Calculated properties

tetragonal MgZnO2(110) slab (#123), 4.3-Å-thick slab by HSE06 -> theoretical VBM–CBM gap 2.71 eV; vs measured: MgZnO2 (alloy, P63mc): band gap = 4.5 eV (film)
cubic AlGa3P4 (#215) by GW (G0W0@PBE) -> theoretical VBM–CBM gap 2.08 eV
monoclinic W6Mo (#12) by r2SCAN+SOC -> theoretical VBM–CBM gap 0.00 eV
Fe3C, (100) film, about 8 Å thick by PW91 -> theoretical VBM–CBM gap 0.00 eV
AgSc, (110) film, ≈7 Å thick, Sc → Zn substitution at the outermost Sc sites by PBEsol -> theoretical VBM–CBM gap 0.00 eV
epsilon-titanium dihydride(101) slab, 7.6-Å-thick slab by LDA (VWN) -> theoretical VBM–CBM gap 0.00 eV; vs measured: bulk TiH2 (Fm-3m): band gap = 0 eV (metallic, no gap)
theta-Al2O3 (C2/m), (100) surface, 11.6 Å film by HSE06@PBE -> theoretical VBM–CBM gap 6.09 eV; vs measured: bulk Al2O3 (θ, C2/m): band gap = 7.4 eV
monoclinic GeSiN2O (#8) by PBE -> theoretical VBM–CBM gap 3.80 eV
orthorhombic LiLa5Si4 (#38) by PBEsol -> theoretical VBM–CBM gap 0.00 eV
monoclinic SnSi5 (#11) by GW (G0W0@PBE) -> theoretical VBM–CBM gap 0.67 eV
orthorhombic Ti2CO6 (#21) by GW (G0W0@PBE) -> theoretical VBM–CBM gap 5.38 eV
tetragonal copper iodide, sheet, 1-layer-thick film by r2SCAN+D3(BJ) -> theoretical VBM–CBM gap 2.64 eV; vs measured: bulk CuI (γ, F-43m): band gap = 3.1 eV (direct)
tetragonal BaPbMoWO8 (#82) by BLYP -> theoretical VBM–CBM gap 3.56 eV
trigonal AuAg2(0001) slab (#164), 14.5-Å-thick slab by PBEsol -> theoretical VBM–CBM gap 0.00 eV
rhombohedral NiAl (nickel monoaluminide) (#166), (11-20)-oriented surface, 4.1-Å-thick slab by PBEsol -> theoretical VBM–CBM gap 0.00 eV; vs measured: bulk NiAl (CsCl structure, Pm-3m): band gap = 0 eV (metallic, no gap)
monoclinic ScAlN2 (#12) by PBEsol -> theoretical VBM–CBM gap 0.71 eV